Computed values

According to r2SCAN meta-GGA, tetragonal B2 F2 Li2 O3 (space group I-4, no. 82) has a volume of 8 Å³ per atom.

According to DFT-LDA, tetragonal K1 Ni2 Te2 (space group I4/mmm, no. 139) has a formation energy of -0.4 eV per atom.

According to r²SCAN+rVV10, monoclinic lithium metaborate (LiBO2) (space group P2_1, no. 4) has a shear modulus of 38 GPa and a Young's modulus of 96 GPa.

According to r²SCAN+rVV10 fit to orders, Monte Carlo, tetragonal As4 K4 Mn2 Ti1 (space group I-42m, no. 121) (transition: Néel) has a Néel temperature by the fit to orders of 131 K.

According to r²SCAN+U+rVV10, orthorhombic Cr1 F5 Sc1 (space group Pmma, no. 51) has a formation energy of -3.6 eV per atom.

According to HSE06 hybrid DFT, monoclinic Ge1 Hf3 O8 (space group P2/c, no. 13) has a calculated least direct gap of 6.11 eV, a calculated band gap with spin-orbit coupling of 6.04 eV, a density of 8.99 g/cm³ and an energy above competing phases of 47 meV/atom.

According to r2SCAN meta-GGA, monoclinic lithium monophosphide (LiP) (space group P2_1/c, no. 14) has a volume of 16 Å³ per atom. In experiments on LiP (P21/c), the volume is 15.58 Å³/atom (diffraction).

At the r2SCAN meta-GGA level, YCuAs2 (space group P4/nmm) shows a volume of 19 Å³ per atom. Experiment gives it a volume of 18.67 Å³/atom (293 K, diffraction).

At the the learned potential PET-MAD, at its own relaxed structure and not DFT's level, trigonal Cl2 O1 Ti2 (space group P-3m1, no. 164) shows a volume, as a learned potential alone relaxes it of 15.86 Å³ per atom, a formation energy, as a learned potential alone relaxes it of -2.099 eV per atom and an energy above rivals, as a learned potential alone relaxes it of 102 meV per atom.

According to r²SCAN+U, rhombohedral Ba3 Mn1 O9 Ru2 (space group R-3m, no. 166) has a density of 6.56 g/cm³, an energy above competing phases of -8 meV/atom and a states at Fermi level of 0.14 per eV per atom.

At the r2SCAN meta-GGA level, orthorhombic lithium beryllium silicate (Li2BeSiO4) (space group Pmn2_1, no. 31) shows a formation energy of -2.8 eV per atom.

According to DFT (PBE), hexagonal Bi1 K2 Tl1 (space group P6_3mc, no. 186) has a volume of 42 Å³ per atom.